rhombohedral Cd5Zn3SSe7 in R3m; PBEsol; heat of formation -0.59 eV/atom
L11 PtCo; PET-OMat-S (machine-learned potential) (remark: not the ground state); heat of formation -0.04 eV/atom; vs experiment: PtCo (P4/mmm): formation enthalpy = -25 kJ/mol (thermochemical compilation)
orthorhombic LaTiNS2 in I212121; PBE; heat of formation -1.64 eV/atom
monoclinic Mg3CdZn2Te6 in Pm; r2SCAN; heat of formation -0.79 eV/atom